DFT results

Formula & Symmetry & System & experiment & Functional & Volume [Å³/atom] \\
\hline
triclinic ordered Ag2ZnSiSe1.5S2.5 & P1 & +4.5% [100] uniaxial strain & - & DFT (PBEsol) & 21.7 \\
tetragonal CaPd2Zn2 & I4/mmm & - & - & HSE12s & 19.2 \\
monoclinic Ta2W2Mo & C2/m & - & - & r²SCAN+SOC & 16.6 \\
BaAuSi & P63/mmc & - & - & HSE12s+SOC & 27.1 \\
rhombohedral ordered Sn0.25Si0.25Ge0.5 & R3m & under 0.5 GPa pressure & - & GFN1-xTB (tight binding) & 25.2 \\
trigonal K3ClBr2 & P-3m1 & under 1.5 GPa pressure & - & r²SCAN+D4 & 31.6 \\
trigonal KLuSe2 & P-3m1 & - & - & rev-vdW-DF2 & 28.0 \\
tetragonal NbRh2Al3 & P4/mmm & - & - & r²SCAN+rVV10 & 14.3 \\
LaAu3B & Pm-3m & - & - & hybrid DFT (HSE06) & 19.1 \\
TaMoCuPt & Pmmm & - & - & DFT (LDA) & 14.4 \\
hexagonal potassium phosphide & P63/mmc & - & - & DFT (LDA) & 32.1 \\
orthorhombic WGe5C6 & C222 & - & - & DFT (PBEsol) & 12.3 \\
tetragonal MoTiAl2 & P4/mmm & - & - & TM & 15.3 \\
ZrPt2Zn & Fm-3m & - & - & DFT (r2SCAN) & 16.6 \\
monoclinic ordered SnSSe0.5Te0.5 & Pm & - & - & rVV10 & 26.9 \\
tetragonal ZrInZn2 & P4/mmm & - & - & optB88-vdW & 18.5 \\
trigonal Cd5ZnS5Se & P3m1 & - & - & DFT (LDA) & 23.7 \\
triclinic AlPS2Te2 & P1 & - & - & PET-OMAD-S (machine-learned potential) & 27.4 \\
trigonal magnesium orthosilicate & P-3m1 & +2.4% [11-20] uniaxial strain & unstrained Mg2SiO4 (Pnma): volume = 10.37 Å³/atom (295 K, diffraction) & rigid-ion Morse (force field) & 10.9 \\
chalcopyrite silver indium sulfide & I-42d & - & volume = 24.16 Å³/atom (diffraction) & PET-OMAD-S (machine-learned potential) & 23.9 \\
tetragonal ruthenium dioxide & P42/mnm & - & volume = 10.46 Å³/atom (diffraction) & HISS & 10.2 \\
monoclinic ordered Sr0.5Ca0.5AuAg & C2/m & - & - & DFT (PBEsol) & 23.4 \\
triclinic ordered Mg0.5Zn0.5SiSb1.5P0.5 & P1 & +1.6% [001] uniaxial strain & - & DFT (r2SCAN) & 26.5 \\
cubic ordered Sc3Ta0.5Nb0.5O & Fm-3m & - & - & r²SCAN+rVV10 & 17.1 \\